Experiment gives MgF2 (sellaite, P42/mnm) at ambient pressure a density of 3.15 g/cm³ (298 K). When pyrite-type magnesium fluoride (at p = 4 GPa) is calculated with r2SCAN, the lattice constant a is 4.867 Å, the density is 3.589 g/cm³, the mean distance to the nearest neighbour is 1.988 Å, the shortest distance from Mg to its first shell of neighbours is 1.988 Å, the longest distance from Mg to its first shell of neighbours is 1.988 Å and the change in volume is -3.060 %.
When HfZr3In2 (P-3m1) is calculated with HSE06 (remark: without LO-TO splitting), the highest zone-center phonon frequency is 211 cm⁻¹.
We ran r2SCAN on tetragonal InAl4N2As3 (I-4m2) and found that its volume is 17.7 Å³ per atom.
When tetragonal LiHg2GaTe4 (I-42m) is calculated with PBEsol, the theoretical band gap is 0.50 eV.
We ran PBEsol on tetragonal CsZnTlF4 (I4mm) (+2% [001] uniaxial strain) and found that its volume is 18.2 Å³ per atom.
When orthorhombic Al2Ga3BP6 (Pmm2) is calculated with GFN1-xTB (tight binding), the volume is 20.3 Å³ per atom.
Experimentally, unstrained V3Pt (Pm-3n) has a volume of 13.95 Å³/atom (diffraction). When Cr3Si-type V3Pt (-1.5% [110] uniaxial strain) is calculated with r2SCAN, the volume is 13.6 Å³ per atom.
We ran r2SCAN on Cu2HgSnS4 (I-42m) and found that its lowest optical phonon at the zone centre (negative if imaginary) is 44.51 cm⁻¹.
We ran r2SCAN+SOC on cubic chromium monocarbide (Fm-3m) ((110) biaxial strain, ε = -0.8%) and found that its density of states within about 0.2 eV of the Fermi level is 0.485 states/eV per atom, its largest spin moment on one atom is 2.162 μB and its largest orbital moment on one atom, in size is 0.022 μB.
We ran HISS on tetragonal TaCrN (P4/nmm) (in the ZrCrN lattice) and found that its theoretical band gap is 0.00 eV.
We ran r2SCAN on triclinic HfTaRh2 (P-1) and found that its density of states within about 0.4 eV of the Fermi level is 0.590 states/eV per atom, its shear modulus (Hill average) is 51.15 GPa, its Young's modulus (Hill average) is 142.0 GPa, its highest zone-centre vibration of the computed cell is 211.1 cm⁻¹, its Poisson's ratio (Hill average) is 0.388 and its longitudinal speed of sound in a polycrystal is 4.479 km/s.
When trigonal Ta2TiSi2C5 (P3m1) is calculated with PBEsol, the formation energy is -0.04 eV per atom.
When rhombohedral ordered K0.5Na0.5O3At (R3) is calculated with PBEsol (remark: without LO-TO splitting), the highest zone-center phonon frequency is 679 cm⁻¹.
When Sc3CuIn2Al3 (P-62m) is calculated with HSE06, the theoretical band gap is 0.00 eV.
We ran r2SCAN on hexagonal Ni3In2Ag (P6/mmm) and found that its formation energy is 0.05 eV per atom.
We ran r2SCAN on monoclinic ordered Mo2.5W0.5Pt (C2/m) and found that its volume is 15.6 Å³ per atom.